Crystal, Symmetry, Theory, Elastic shear modulus [GPa], Young's modulus (Y) [GPa], measured
TmAgSn, P63mc, r²SCAN+rVV10, 48, 121, -
Ga3AsTe2Se, Cm, r²SCAN+rVV10, 28, 69, -
Y4Se3S2, C2/m, DFT-r2SCAN, 36, 90, -
BaPtBi, Pnma, r²SCAN+rVV10, 26, 69, -
SnSb4Se8, F-43m, r²SCAN+rVV10, 5, 13, -
ZrTe4, P4/mcc, DFT-r2SCAN, 23, 55, -
BaMgSn2, Pnma, DFT-r2SCAN, 23, 56, -
Ti4CN, P21/c, DFT-r2SCAN, 128, 318, -
β-W, -, DFT-r2SCAN, 144, 375, "W (Im-3m): shear modulus = 151.4 GPa (single crystal, maximum over crystal directions), Young's modulus = 415 GPa (293 K)"
Ti10CoSnSb4, I422, DFT-r2SCAN, 68, 173, -
Ni2Si3, P63/mmc, DFT-r2SCAN, 71, 187, -
TaW2, Fmmm, DFT-r2SCAN, 111, 295, -
MgNiGeO4, Imma, r²SCAN+U, 100, 256, -
KCo2Se3, P21/m, DFT-r2SCAN, 19, 47, -
LiAcS2, P21/c, r²SCAN+rVV10, 30, 77, -
orthorhombic Li2NiO2, -, DFT-r2SCAN, 58, 147, -
Nb5Si4, P41212, DFT-r2SCAN, 99, 254, -
Fe5CoGa2, Pbam, DFT-r2SCAN, 71, 185, -
Cd24Zn7CrO32, Cm, DFT-r2SCAN, 20, 58, -
C16 Zr2Ni, I4/mcm, r²SCAN+rVV10, 19, 54, "Zr2Ni (I4/mcm): Young's modulus = 76.82 GPa (polycrystal, film, nanoindentation)"
Y6TcBi2, P-62m, DFT-r2SCAN, 37, 93, -
orthorhombic perovskite SrPbO3, -, DFT-PBEsol, 53, 138, -
PdSe, P42/m, r²SCAN+rVV10, 24, 66, -
(N3S4)(NO3), P21/c, r²SCAN+rVV10, 7, 19, -
Mn3PtO8, R-3m, r²SCAN+U+rVV10, 51, 125, -
CoB12S11O54, P1, r²SCAN+rVV10, 40, 90, -
Sr4Pt, Cmce, DFT-r2SCAN, 10, 24, -
rock-salt LaS, Fm-3m, DFT-PBEsol, 43, 110, -
Ga2GeTe, I-42d, r²SCAN+rVV10, 34, 84, -
AcVO3, Pm-3m, r²SCAN+rVV10, 107, 271, -
Li2TeCl6, P-31m, r²SCAN+rVV10, 18, 45, -
RbCdBr3, Pnma, DFT-r2SCAN, 9, 23, -